{"compound": "La3CSb", "space_group": "No. 127", "method": "r²SCAN", "shear modulus μ [GPa]": 34, "Young's modulus (Y) [GPa]": 87}
{"compound": "copper beryllium aluminum oxide (CuBe3AlO5)", "space_group": "No. 166", "method": "r²SCAN+U", "formation energy per atom [eV per atom]": -2.78}
{"compound": "titanium niobium sulfide (TiNb2S6)", "space_group": "No. 193", "system": "(0001) surface", "method": "vdW-DF3-opt2", "γ_surf [J/m^2]": 0.23}
{"compound": "lithium iridium germanide (LiIr3Ge2)", "space_group": "No. 62", "method": "r²SCAN", "net spin moment [Bohr magnetons per atom]": 0.00}
{"compound": "Pd2AuTl", "space_group": "P4/mmm", "system": "(101) surface", "method": "r²SCAN", "γ_surf [J/m^2]": 1.08}
{"compound": "LaNi6Ge4", "space_group": "P-6m2", "method": "r²SCAN", "net spin moment [Bohr magnetons per atom]": 0.00}
{"compound": "titanium vanadium oxide (Ti3VO6)", "space_group": "No. 146", "method": "SCAN", "net spin moment [Bohr magnetons per atom]": 0.10}
{"compound": "Cs3Ga13As10", "space_group": "R-3", "method": "r²SCAN+rVV10", "mean surface energy of the equilibrium morphology [J/m^2]": 0.66, "Wulff area ratio A_{hkl}/A_total for the dominant form [%]": 26, "flatness of the crystal's equilibrium form": 1, "elongation of the equilibrium morphology": 1.08, "sphericity (Wulff construction)": 0.95, "formation energy of a 5 nm nanoparticle [eV per atom]": -0.304}
{"compound": "CsTb3Ni2Cu6Si6As2", "space_group": "P-4m2", "method": "r²SCAN", "density [g/cm^3]": 6.80, "density of states at the Fermi energy [per eV per atom]": 0.402}
{"compound": "ordered Ga0.8Al0.2N", "space_group": "No. 115", "method": "r²SCAN+rVV10", "ε_s": 9.4}
{"compound": "silver zirconium oxide (Ag9Zr3O16)", "space_group": "No. 81", "method": "r²SCAN", "remark": "the magnetic order is undecided", "net spin moment [Bohr magnetons per atom]": 0.11}
{"compound": "copper rhenium oxide (CuReO4)", "space_group": "No. 63", "experiment": "CuReO4 (I41cd): bulk modulus 26 GPa (295 K, synchrotron X-ray diffraction in a diamond anvil cell with helium)", "method": "r²SCAN", "bulk modulus B [GPa]": 32}
{"compound": "nickel copper tin antimonide (Ni7Cu4Sn3Sb5)", "space_group": "No. 38", "method": "r²SCAN", "formation energy per atom [eV per atom]": -0.10}
{"compound": "Zr23TiO24N16", "space_group": "Pmm2", "method": "r²SCANh", "calculated bandgap energy [eV]": 3.71}
{"compound": "iron silicide (FeSi)", "space_group": "No. 12", "experiment": "FeSi (P213): density 6.16 g/cm³ (X-ray)", "method": "r²SCAN", "density [g/cm^3]": 5.69, "energy relative to the most stable decomposition products [meV per atom]": 116, "cohesive energy E_c [eV per atom]": 4.83, "density of states at the Fermi energy [per eV per atom]": 0.34}
{"compound": "AsSeCl", "space_group": "No. 14", "method": "r²SCAN+rVV10", "bulk modulus B [GPa]": 12}